Simulation summary

| formula | symmetry | case | functional | remark | maximum zone-center phonon frequency (no LO-TO splitting) [cm^-1] | experimental value |
|---|---|---|---|---|---|---|
| BaZnGa3 | I-4m2 | - | r²SCAN | without LO-TO splitting | 180 | - |
| Sc3GaAl2N6 | P3m1 | - | PBEsol | without LO-TO splitting | 765 | - |
| In2Al2PBi3 | P3m1 | keeping the In2Al2PSb3 lattice | r²SCAN | without LO-TO splitting | 431 | - |
| LaAg2SnGe | I4mm | - | PET-OMat-S (machine-learned potential) | without LO-TO splitting | 211 | - |
| Ti2CN4 | P-3m1 | - | r²SCAN | without LO-TO splitting | 2101 | - |
| Ta2Ti2C3 | R3m | - | PET-MAD-S 1.6 (machine-learned potential) | without LO-TO splitting | 687 | - |
| BaHOCl | P63mc | - | r²SCAN | without LO-TO splitting | 3770 | - |
| Ti2VIr2CuGa2 | P-4m2 | - | r²SCAN | without LO-TO splitting | 298 | - |
| Li2O | Fm-3m | - | LDA | without LO-TO splitting | 567 | highest zone-centre phonon 520 cm⁻¹ (antifluorite, powder, Raman spectroscopy) |
| Ta3NbPd8 | C2/m | - | PBEsol | without LO-TO splitting | 217 | - |
| TiFe4Pd | F-43m | keeping the ZrFe4Pd lattice | MACE-MPA-0 (machine-learned potential) | without LO-TO splitting | 252 | - |
| β-Ge3N4 | - | -3% (10-10) biaxial strain, out-of-plane dimension fixed | r²SCAN | without LO-TO splitting | 991 | unstrained Ge3N4 (Fd-3m): highest zone-centre phonon 854 cm⁻¹ (polycrystal, Raman) |
| TiMnRhGe | F-43m | on the lattice of TiMnRhSn | r²SCAN | doubtful; without LO-TO splitting | 206 | - |
| MgCdZn2 | Cmmm | - | PBEsol | without LO-TO splitting | 267 | - |
| T′-La2CuO4 | I4/mmm | biaxially strained by -2.25% in the (100) plane | PBEsol | without LO-TO splitting | 516 | unstrained La2CuO4 (Cmce): highest zone-centre phonon 684 cm⁻¹ (10 K, infrared reflectance with Kramers-Kronig analysis) |
| C2BiO3 | C2/m | biaxially strained by -0.8% in the (100) plane | r2SCAN+D3(BJ) | without LO-TO splitting | 1820 | - |
| Ga5PAs4 | I-4m2 | biaxially strained by -0.8% in the (001) plane | PET-MAD-S 1.6 (machine-learned potential) | without LO-TO splitting | 353 | - |
| Ca3BBiO3 | P63/mmc | - | PBEsol | without LO-TO splitting | 1256 | - |
| In4AlAs5 | R3m | - | r²SCAN | without LO-TO splitting | 359 | - |
| PbCd2ZnSe4 | Pm | biaxially strained by +2.4% in the (001) plane | PBEsol | without LO-TO splitting | 214 | - |
| CdI2-type NiO2 | - | +1.6% [1-100] uniaxial strain | SevenNet-0+D3(BJ) (machine-learned potential) | without LO-TO splitting | 523 | - |
| Hf2SSe3 | Pm | - | rVV10 | without LO-TO splitting | 281 | - |
| Al4NP2Sb | P-4m2 | -1.6% biaxial strain in the (110) plane | PBEsol | without LO-TO splitting | 483 | - |
| MgCd3S4 | P3m1 | - | PBEsol | without LO-TO splitting | 355 | - |
| rutile VO2 | - | - | HSE06 | doubtful: the result may have an error that comes from the set-up or the analysis; without LO-TO splitting | 817 | VO2 (low-temperature phase, P21/c): highest zone-centre phonon 710 cm⁻¹ (infrared-active, E perpendicular to a_m, infrared spectroscopy) |
| LiAgMgSiSe3Te | P1 | - | PBEsol | without LO-TO splitting | 412 | - |
| InGa2AlAs4 | Pmm2 | -1.6% biaxial strain in the (001) plane | PBEsol | without LO-TO splitting | 375 | - |
| Ta2VB4 | Immm | - | PBEsol | without LO-TO splitting | 935 | - |
| SnGe2STe2 | P3m1 | at 4 GPa | r²SCAN | without LO-TO splitting | 224 | - |
| RbBrF2 | P6_3/mmc | - | PBEsol | without LO-TO splitting | 507 | - |
| FeSi-type RuSi | P213 | +3% uniaxial strain along [001], other dimensions held | HSE06 | without LO-TO splitting | 445 | - |
| NiPt | P4/mmm | keeping the RuPt lattice | PBEsol | without LO-TO splitting | 179 | - |